Computed values

rhombohedral LaKNBr in R3m was studied in GGA-PBEsol, where its unit-cell edge length a equals 3.892 Å, its lattice parameter c equals 22.55 Å, its D_calc equals 4.579 g cm⁻³, its mean nearest-neighbor separation equals 2.765 Å, its shortest La–neighbor distance in the first coordination shell equals 2.399 Å and its d_max from La to its first coordination shell equals 2.399 Å.

Measurements on unstrained SiO2 (α-quartz, P3121) find a = 4.9, c = 5.397 Å (single crystal). Measurements on unstrained SiO2 (β-quartz (low-temperature form, trigonal), P3121) find a density of 2.65 g/cm³ (293 K). Within GGA-PBEsol, alpha-quartz silicon dioxide in P3221 ((11-20)-plane biaxial strain: +1.5%) is found to have a unit-cell edge length a of 4.998 Å, a lattice parameter c of 5.516 Å, a D_calc of 2.528 g cm⁻³, a mean nearest-neighbor separation of 1.617 Å, a shortest Si–neighbor distance in the first coordination shell of 1.617 Å and a d_max from Si to its first coordination shell of 1.621 Å.

cubic BaReO3 (barium rhenium oxide) in Pm-3m was studied in GGA-PBE, where its unit-cell edge length a equals 4.047 Å, its D_calc equals 9.307 g cm⁻³, its mean nearest-neighbor separation equals 2.191 Å, its shortest Re–neighbor distance in the first coordination shell equals 2.024 Å and its d_max from Re to its first coordination shell equals 2.024 Å.

Within GGA-PBE, trigonal Nb4BPS2 in P-3m1 is found to have a unit-cell edge length a of 3.342 Å, a lattice parameter c of 12.45 Å, a D_calc of 6.584 g cm⁻³ and a mean nearest-neighbor separation of 2.435 Å.

Within GGA-PBE, TaCrMoC3 in P3m1 (-1% biaxial strain in the (0001) plane) is found to have a unit-cell edge length a of 3.062 Å, a lattice parameter c of 7.415 Å, a D_calc of 10.06 g cm⁻³, a mean nearest-neighbor separation of 2.140 Å, a shortest Mo–neighbor distance in the first coordination shell of 2.181 Å and a d_max from Mo to its first coordination shell of 2.181 Å.

Within GGA-PBEsol, hexagonal MoRuN2 (molybdenum ruthenium nitride) in P63/mmc is found to have a unit-cell edge length a of 2.850 Å, a lattice parameter c of 11.06 Å, a D_calc of 9.607 g cm⁻³ and a mean nearest-neighbor separation of 2.129 Å.

tetragonal ordered Cd0.5Zn0.5S in P-4m2 was studied in r²SCAN, where its unit-cell edge length a equals 3.957 Å, its lattice parameter c equals 5.707 Å, its D_calc equals 4.497 g cm⁻³ and its mean nearest-neighbor separation equals 2.398 Å.

Experiment gives Sc2S3 (orthorhombic, Fddd) a density of 2.91 g/cm³ (298 K). Sc2S3 in C2/m was studied in GGA-PBE, where its unit-cell edge length a equals 6.409 Å, its b-axis length equals 11.09 Å, its lattice parameter c equals 6.387 Å, its D_calc equals 2.890 g cm⁻³, its mean nearest-neighbor separation equals 2.561 Å and its interaxial angle β in the conventional cell equals 109.5 deg.

tetragonal GaAl2P3 (gallium aluminum phosphide) in I-4m2 was studied in GGA-PBEsol, where its unit-cell edge length a equals 3.863 Å, its lattice parameter c equals 16.37 Å, its D_calc equals 2.945 g cm⁻³ and its mean nearest-neighbor separation equals 2.364 Å.

Within r²SCAN, orthorhombic PbSi3C2Ge2 in Cmm2 (uniaxial [001] strain of -1%) is found to have a unit-cell edge length a of 6.364 Å, a b-axis length of 7.929 Å, a lattice parameter c of 5.318 Å, a D_calc of 5.702 g cm⁻³, a mean nearest-neighbor separation of 2.105 Å and a shortest Pb–neighbor distance in the first coordination shell of 2.499 Å.

Within GGA-PBEsol, PbB2CGe in Ima2 (at 9 GPa) is found to have a unit-cell edge length a of 8.008 Å, a b-axis length of 6.366 Å, a lattice parameter c of 5.514 Å, a D_calc of 7.407 g cm⁻³, a mean nearest-neighbor separation of 1.847 Å and a shortest Ge–neighbor distance in the first coordination shell of 1.966 Å.

When AgCsF3 (I4/mcm) is measured, a = 6.489, c = 8.52 Å (powder, X-ray diffraction). Within GGA-PBE, AgCsF3 perovskite in I4/mcm is found to have a unit-cell edge length a of 6.544 Å, a lattice parameter c of 8.772 Å, a D_calc of 5.266 g cm⁻³ and a mean nearest-neighbor separation of 2.336 Å.

VSnS2Se2 in P3m1 (+1.6% biaxial strain in the (0001) plane) was studied in r2SCAN+D3(BJ), where its unit-cell edge length a equals 3.632 Å, its lattice parameter c equals 11.73 Å, its D_calc equals 4.855 g cm⁻³, its mean nearest-neighbor separation equals 2.531 Å, its shortest V–neighbor distance in the first coordination shell equals 2.405 Å and its d_max from V to its first coordination shell equals 2.588 Å.

Within GGA-PBEsol, triclinic SnMg4GeSi2O12 in P1 is found to have a unit-cell edge length a of 5.459 Å, a b-axis length of 6.856 Å, a lattice parameter c of 6.951 Å, a D_calc of 3.741 g cm⁻³, a mean nearest-neighbor separation of 1.774 Å and a shortest Si–neighbor distance in the first coordination shell of 1.626 Å.

MgMn2O4 in Fddd was studied in PBE+U, where its unit-cell edge length a equals 8.172 Å, its b-axis length equals 8.235 Å and its lattice parameter c equals 9.425 Å.

As measured, Si3N4 (P63/m) has a = 7.586, c = 2.902 Å (β) and a density of 3200 kg/m³ (β). beta-silicon nitride in P63/m was studied in GGA-PBE, where its unit-cell edge length a equals 7.662 Å, its lattice parameter c equals 2.926 Å, its D_calc equals 3.132 g cm⁻³ and its mean nearest-neighbor separation equals 1.745 Å.

Within r²SCAN, monoclinic intermetallic Ru2Rh in C2/c (uniaxial [001] strain of -2.4%) is found to have a unit-cell edge length a of 8.097 Å, a b-axis length of 4.715 Å, a lattice parameter c of 4.954 Å, a D_calc of 12.53 g cm⁻³, a mean nearest-neighbor separation of 2.600 Å and a shortest Ru–neighbor distance in the first coordination shell of 2.599 Å.

Measurements on WSe2 (2H, P63/mmc) at ambient pressure find a = 3.286 Å. Measurements on WSe2 (hexagonal, P63/mmc) at ambient pressure find a density of 9.2 g/cm³ (298 K). Within PBE+D3(BJ), 2H-tungsten diselenide in P63/mmc (pressurized to 1.5 GPa) is found to have a unit-cell edge length a of 3.264 Å, a lattice parameter c of 12.58 Å, a D_calc of 9.776 g cm⁻³, a mean nearest-neighbor separation of 2.530 Å, a shortest W–neighbor distance in the first coordination shell of 2.530 Å and a d_max from W to its first coordination shell of 2.530 Å.

rhombohedral MgCd3Hg3Te7 (magnesium cadmium mercury telluride) in R3m ((0001)-plane biaxial strain: -1%) was studied in GGA-PBEsol, where its unit-cell edge length a equals 4.555 Å, its lattice parameter c equals 79.17 Å, its D_calc equals 6.502 g cm⁻³, its mean nearest-neighbor separation equals 2.798 Å, its shortest Hg–neighbor distance in the first coordination shell equals 2.805 Å and its d_max from Hg to its first coordination shell equals 2.822 Å.

Within GGA-PBEsol, tetragonal Cd3SeTe2 in I-4m2 is found to have a unit-cell edge length a of 4.507 Å, a lattice parameter c of 18.98 Å, a D_calc of 5.782 g cm⁻³, a mean nearest-neighbor separation of 2.734 Å, a shortest Cd–neighbor distance in the first coordination shell of 2.670 Å and a d_max from Cd to its first coordination shell of 2.798 Å.

monoclinic Sn3GeSi2N8 in Pm was studied in GGA-PBE, where its unit-cell edge length a equals 8.318 Å, its b-axis length equals 3.204 Å, its lattice parameter c equals 8.349 Å, its D_calc equals 5.121 g cm⁻³, its mean nearest-neighbor separation equals 1.855 Å and its interaxial angle β in the conventional cell equals 119.5 deg.

orthorhombic TiTa2NbC4 (titanium tantalum niobium carbide) in Cmmm was studied in r²SCAN, where its unit-cell edge length a equals 6.286 Å, its b-axis length equals 8.870 Å, its lattice parameter c equals 3.139 Å, its D_calc equals 10.45 g cm⁻³, its mean nearest-neighbor separation equals 2.208 Å and its shortest Ta–neighbor distance in the first coordination shell equals 2.218 Å.

Within rev-vdW-DF2, trigonal GeBi2Sb2Te7 in P-3m1 ((0001)-plane biaxial strain: +2%) is found to have a unit-cell edge length a of 4.438 Å, a lattice parameter c of 23.39 Å, a D_calc of 6.773 g cm⁻³, a mean nearest-neighbor separation of 3.081 Å, a shortest Ge–neighbor distance in the first coordination shell of 3.043 Å and a d_max from Ge to its first coordination shell of 3.043 Å.

Within PBE+D3(BJ), orthorhombic AuBiH4 (gold bismuth hydride) in Cmmm (pressurized to 4.5 GPa) is found to have a unit-cell edge length a of 6.281 Å, a b-axis length of 6.714 Å, a lattice parameter c of 3.268 Å, a D_calc of 9.880 g cm⁻³ and a mean nearest-neighbor separation of 1.863 Å.

Within GGA-PBEsol, rhombohedral MoNaSO in R3m is found to have a unit-cell edge length a of 3.054 Å, a lattice parameter c of 19.88 Å, a D_calc of 5.179 g cm⁻³ and a mean nearest-neighbor separation of 2.268 Å.

Within r²SCAN, tetragonal Cs3CuF5 (cesium copper fluoride) in P4/mbm (uniaxial [110] strain of +1.5%) is found to have a unit-cell edge length a of 7.859 Å, a lattice parameter c of 6.577 Å, a D_calc of 4.556 g cm⁻³, a mean nearest-neighbor separation of 2.370 Å, a shortest Cs–neighbor distance in the first coordination shell of 2.873 Å and a d_max from Cs to its first coordination shell of 3.397 Å.

monoclinic Al2In4P3Sb3 in Cm ((001)-plane biaxial strain: -1.5%) was studied in GGA-PBEsol, where its unit-cell edge length a equals 18.37 Å, its b-axis length equals 4.244 Å, its lattice parameter c equals 8.626 Å, its D_calc equals 4.926 g cm⁻³, its mean nearest-neighbor separation equals 2.549 Å and its shortest In–neighbor distance in the first coordination shell equals 2.532 Å.

Within GGA-PBE, NdFe3Ni2Zn in P63/mmc is found to have a unit-cell edge length a of 4.892 Å and a lattice parameter c of 19.76 Å.

Within GGA-PBE, Si2CGe in P-4m2 is found to have a unit-cell edge length a of 3.451 Å, a lattice parameter c of 5.137 Å, a D_calc of 3.822 g cm⁻³ and a mean nearest-neighbor separation of 2.079 Å.

Within GGA-PBE, orthorhombic intermetallic DyMn6Al6 in Immm is found to have a unit-cell edge length a of 5.115 Å, a b-axis length of 8.517 Å and a lattice parameter c of 8.684 Å.

Within GGA-PBE, Ho3Tb5Ni2Tl2 in F-43m is found to have a unit-cell edge length a of 13.59 Å.

An ultrathin sheet of ordered InTe0.25S0.75 was studied in GGA-PBE, where its unit-cell edge length a equals 5.942 Å, its b-axis length equals 8.117 Å, its mean nearest-neighbor separation equals 2.598 Å, its distance between the outermost atomic planes equals 3.534 Å, its shortest S–neighbor distance in the first coordination shell equals 2.546 Å and its d_max from S to its first coordination shell equals 2.603 Å.